DFT results

ceria (CeO2), +1.5% shear deformation between [001] and [110]
functional: r2SCAN
calculated lowest direct band-gap energy E_dir: 2.292 eV
expt.: unstrained CeO2 (fluorite, Fm-3m): smallest direct gap 3.37 eV (powder, diffuse reflectance)